Calculated properties

When trigonal AlInGa₂O₆ (#164) (+1% biaxial strain in the (0001) plane) is calculated with DFT (PBEsol), the length of lattice vector a is 3.243 Å, the lattice parameter c is 11.87 Å, the theoretical density is 5.790 g/cm^3, the average nearest-neighbor distance ⟨dNN⟩ is 1.966 Å, the min. Ga–1NN distance is 1.873 Å and the longest Ga bond length in the first coordination shell is 1.987 Å.
When monoclinic TaNbO₅ (#11) (+2.4% uniaxial strain along [010]) is calculated with DFT (PBE), the length of lattice vector a is 3.857 Å, the b lattice parameter is 7.949 Å, the lattice parameter c is 6.849 Å, the theoretical density is 5.832 g/cm^3, the average nearest-neighbor distance ⟨dNN⟩ is 1.951 Å and the min. O–1NN distance is 1.887 Å.
We ran DFT (PBE) on orthorhombic Dy₃NiGe₂ (#62) and found that its length of lattice vector a is 11.38 Å, its b lattice parameter is 4.163 Å and its lattice parameter c is 11.31 Å.
We ran PBE+D3(BJ) on Zr2Pt3S2Se8 (P-3m1) and found that its length of lattice vector a is 3.718 Å, its lattice parameter c is 26.90 Å, its theoretical density is 7.548 g/cm^3, its average nearest-neighbor distance ⟨dNN⟩ is 2.551 Å, its min. Pt–1NN distance is 2.508 Å and its longest Pt bond length in the first coordination shell is 2.517 Å.
In the lab, CuGaO2 (R-3m) shows a density of 6.034 g/cm³ (X-ray). When trigonal CuGaO₂ (#156) is calculated with DFT (PBEsol), the length of lattice vector a is 3.178 Å, the lattice parameter c is 5.420 Å, the theoretical density is 5.789 g/cm^3 and the average nearest-neighbor distance ⟨dNN⟩ is 1.898 Å.
When cubic Ba₂ZrSnO₆ (#225) (at 5 GPa) is calculated with DFT (PBE), the length of lattice vector a is 8.303 Å, the theoretical density is 6.736 g/cm^3, the average nearest-neighbor distance ⟨dNN⟩ is 2.243 Å and the average distance from the Sn site to its 6 nearest neighbors is 2.068 Å.
When Pb2CuCdO4 (P4/mmm) (at 1.5 GPa) is calculated with DFT (PBE), the length of lattice vector a is 3.840 Å, the lattice parameter c is 9.131 Å, the theoretical density is 8.071 g/cm^3, the average nearest-neighbor distance ⟨dNN⟩ is 2.116 Å, the min. Cd–1NN distance is 1.982 Å and the longest Cd bond length in the first coordination shell is 1.982 Å.
When monoclinic SnGe₇Se₅Te₃ (#6) (+4.5% biaxial strain in the (001) plane) is calculated with rev-vdW-DF2, the length of lattice vector a is 9.219 Å, the b lattice parameter is 4.246 Å, the lattice parameter c is 12.18 Å, the theoretical density is 5.295 g/cm^3, the average nearest-neighbor distance ⟨dNN⟩ is 2.654 Å and the min. Se–1NN distance is 2.556 Å.
When monoclinic CaTb₃Mn₄O₁₂ (#6) is calculated with PBE+U, the length of lattice vector a is 5.338 Å, the b lattice parameter is 7.578 Å, the lattice parameter c is 5.691 Å and the angle β between the conventional lattice vectors a and c is 91.10 °.
Measurements on LiBO2 (P21/c) find a = 5.853, b = 4.346 Å (monoclinic, infinite BO2 chains, single crystal, P2_1/c setting, single-crystal XRD, on the paper's own axes) and a density of 2.18 g/cm³. When monoclinic LiBO₂ is calculated with DFT (r2SCAN), the length of lattice vector a is 5.838 Å, the b lattice parameter is 4.357 Å, the lattice parameter c is 6.367 Å, the theoretical density is 2.261 g/cm^3, the average nearest-neighbor distance ⟨dNN⟩ is 1.493 Å and the angle β between the conventional lattice vectors a and c is 115.5 °.
Measurements on TaNO (P21/c) find a = 4.967, b = 5.035, c = 5.183 Å (baddeleyite (monoclinic), 300 K, powder XRD, on the paper's own axes). We ran DFT-LDA on beta-TaNO (P21/c) and found that its length of lattice vector a is 4.929 Å, its b lattice parameter is 5.004 Å, its lattice parameter c is 5.150 Å, its theoretical density is 11.20 g/cm^3, its average nearest-neighbor distance ⟨dNN⟩ is 2.014 Å and its angle β between the conventional lattice vectors a and c is 99.87 °.
We ran DFT (PBE) on InGaAl3N5 (R3m) (+2% biaxial strain in the (0001) plane) and found that its length of lattice vector a is 3.281 Å, its lattice parameter c is 39.46 Å, its theoretical density is 4.543 g/cm^3, its average nearest-neighbor distance ⟨dNN⟩ is 1.938 Å, its min. N–1NN distance is 1.875 Å and its longest N bond length in the first coordination shell is 2.102 Å.
Experiment gives unstrained BN (graphite-like, P63/mmc) a density of 2.25 g/cm³ (crystal specific gravity). Experiment gives unstrained BN (hexagonal, h-BN, P63/mmc) a = 2.507 Å (297 K). We ran rev-vdW-DF2 on h-BN (+3% uniaxial strain along [1-100]) and found that its length of lattice vector a is 2.563 Å, its lattice parameter c is 6.560 Å, its theoretical density is 2.249 g/cm^3, its average nearest-neighbor distance ⟨dNN⟩ is 1.458 Å, its min. N–1NN distance is 1.458 Å and its longest N bond length in the first coordination shell is 1.484 Å.
When CdAlInTe4 (I-4) is calculated with DFT (PBEsol), the length of lattice vector a is 6.132 Å, the lattice parameter c is 12.25 Å, the theoretical density is 5.515 g/cm^3, the average nearest-neighbor distance ⟨dNN⟩ is 2.689 Å, the min. Cd–1NN distance is 2.824 Å and the longest Cd bond length in the first coordination shell is 2.824 Å.
When monoclinic Cd₃Zn₂Se₄Te (#8) is calculated with DFT (PBE), the length of lattice vector a is 14.22 Å, the b lattice parameter is 4.312 Å, the lattice parameter c is 10.58 Å, the theoretical density is 5.337 g/cm^3, the average nearest-neighbor distance ⟨dNN⟩ is 2.582 Å and the angle β between the conventional lattice vectors a and c is 119.0 °.
We ran DFT (r2SCAN) on monoclinic Sn₅Si₇ (#8) (+1% biaxial strain in the (001) plane) and found that its length of lattice vector a is 18.42 Å, its b lattice parameter is 4.200 Å, its lattice parameter c is 8.338 Å, its theoretical density is 4.182 g/cm^3, its average nearest-neighbor distance ⟨dNN⟩ is 2.493 Å and its min. Si–1NN distance is 2.371 Å.
We ran DFT (PBE) on MgZnO2 (P3m1) (P3m1 order with 33% unlike pairs) and found that its length of lattice vector a is 3.297 Å, its lattice parameter c is 15.63 Å, its theoretical density is 4.120 g/cm^3 and its average nearest-neighbor distance ⟨dNN⟩ is 1.995 Å.
When cubic Ba₃WS₆ (#225) (at 3 GPa) is calculated with DFT (PBE), the length of lattice vector a is 10.35 Å, the theoretical density is 4.716 g/cm^3, the average nearest-neighbor distance ⟨dNN⟩ is 2.662 Å, the min. W–1NN distance is 2.350 Å, the longest W bond length in the first coordination shell is 2.350 Å and the ΔV/V0 is -5.311 %.
Experimentally, NiSi2 (Fm-3m) at ambient pressure has a density of 4.93 g/cm³. Experimentally, NiSi2 (fluorite, Fm-3m) at ambient pressure has a = 5.395 Å. When fluorite-type NiSi₂ (at 12 GPa) is calculated with DFT (PBE), the length of lattice vector a is 5.318 Å, the theoretical density is 5.073 g/cm^3, the average nearest-neighbor distance ⟨dNN⟩ is 2.303 Å, the min. Ni–1NN distance is 2.303 Å, the longest Ni bond length in the first coordination shell is 2.303 Å and the ΔV/V0 is -6.732 %.
When orthorhombic Y₂Rh₂CoSn₅ (#36) is calculated with DFT (PBE), the length of lattice vector a is 4.386 Å, the b lattice parameter is 26.51 Å and the lattice parameter c is 7.205 Å.
When MgCdGa2Al2O8 (Imm2) (-1% uniaxial strain along [100]) is calculated with DFT (r2SCAN), the length of lattice vector a is 5.799 Å, the b lattice parameter is 5.976 Å, the lattice parameter c is 8.442 Å, the theoretical density is 5.200 g/cm^3, the average nearest-neighbor distance ⟨dNN⟩ is 1.950 Å and the min. O–1NN distance is 1.907 Å.
When monoclinic ordered SnS₀.₅Te₀.₅ (#8) (-2% uniaxial strain along [100]) is calculated with DFT (PBEsol), the length of lattice vector a is 7.237 Å, the b lattice parameter is 4.286 Å, the lattice parameter c is 7.379 Å, the theoretical density is 6.121 g/cm^3, the average nearest-neighbor distance ⟨dNN⟩ is 2.932 Å and the min. Te–1NN distance is 3.107 Å.
When Sc3SnB (Pm-3m) at ambient pressure is measured, a = 4.571 Å (diffraction). We ran DFT (r2SCAN) on cubic Sc₃SnB (#221) (at 6 GPa) and found that its length of lattice vector a is 4.560 Å, its theoretical density is 4.630 g/cm^3, its average nearest-neighbor distance ⟨dNN⟩ is 2.469 Å and its average distance from the Sn site to its 12 nearest neighbors is 3.224 Å.
When YSc2InN4 (R3m) is calculated with DFT (PBEsol), the length of lattice vector a is 3.282 Å, the lattice parameter c is 31.64 Å, the theoretical density is 5.902 g/cm^3, the average nearest-neighbor distance ⟨dNN⟩ is 2.287 Å, the min. In–1NN distance is 2.314 Å and the longest In bond length in the first coordination shell is 2.341 Å.
Measurements on unstrained Pt3In (Pm-3m) find a = 3.988 Å (diffraction). Measurements on unstrained Pt3In (yixunite, Pm-3m) find a density of 18.33 g/cm³. We ran DFT (PBEsol) on L12 Pt₃In (-1.6% biaxial strain in the (111) plane) and found that its length of lattice vector a is 3.970 Å, its theoretical density is 18.59 g/cm^3, its average nearest-neighbor distance ⟨dNN⟩ is 2.778 Å, its min. In–1NN distance is 2.778 Å, its longest In bond length in the first coordination shell is 2.836 Å and its strain component in the direction normal to (111) is 1.494 %.
When tetragonal BaAl₂ZrO₆ (#121) is calculated with DFT (PBE), the length of lattice vector a is 5.386 Å, the lattice parameter c is 7.647 Å, the theoretical density is 5.667 g/cm^3 and the average nearest-neighbor distance ⟨dNN⟩ is 2.038 Å.
In the lab, SiO2 (P63/mmc) shows a = 5.046, c = 8.256 Å (tridymite) and a density of 2.19 g/cm³ (high tridymite (hexagonal, Z = 4), above 420 C, crystallographic). We ran DFT (PBE) on beta-tridymite SiO₂ (#194) and found that its length of lattice vector a is 5.277 Å, its lattice parameter c is 8.612 Å, its theoretical density is 1.922 g/cm^3, its average nearest-neighbor distance ⟨dNN⟩ is 1.615 Å and its min. NN distance for Si is 1.615 Å.
When monoclinic ordered Sn₀.₃Ge₀.₄Si₀.₃ (#8) (+1% biaxial strain in the (11-20) plane) is calculated with DFT (r2SCAN), the length of lattice vector a is 7.264 Å, the b lattice parameter is 4.129 Å, the lattice parameter c is 17.34 Å, the theoretical density is 4.713 g/cm^3, the average nearest-neighbor distance ⟨dNN⟩ is 2.502 Å and the min. Sn–1NN distance is 2.593 Å.
In the lab, ZnTe (F-43m) shows a density of 5.7 g/cm³ (300 K). When hexagonal ZnTe (#181) is calculated with DFT (PBEsol), the length of lattice vector a is 4.266 Å, the lattice parameter c is 9.575 Å, the theoretical density is 6.371 g/cm^3, the average nearest-neighbor distance ⟨dNN⟩ is 2.664 Å, the min. Te–1NN distance is 2.664 Å and the longest Te bond length in the first coordination shell is 2.664 Å.
Measurements on Cu2Sb (P4/nmm) find a = 4 Å (tP6) and a density of 8.339 g/cm³. When Cu2Sb (P4/nmm) is calculated with DFT (PBE), the length of lattice vector a is 4.035 Å, the lattice parameter c is 6.150 Å, the theoretical density is 8.255 g/cm^3 and the average nearest-neighbor distance ⟨dNN⟩ is 2.620 Å.
When hexagonal Sc₅NiSb₃ (#193) is calculated with DFT (PBE), the length of lattice vector a is 8.583 Å, the lattice parameter c is 5.983 Å, the theoretical density is 5.645 g/cm^3 and the average nearest-neighbor distance ⟨dNN⟩ is 2.808 Å.
We ran rVV10 on orthorhombic CdSn₅Se₆ (#35) (+1% uniaxial strain along [010]) and found that its length of lattice vector a is 7.579 Å, its b lattice parameter is 22.52 Å, its lattice parameter c is 4.073 Å, its theoretical density is 5.637 g/cm^3, its average nearest-neighbor distance ⟨dNN⟩ is 2.897 Å and its min. Cd–1NN distance is 2.736 Å.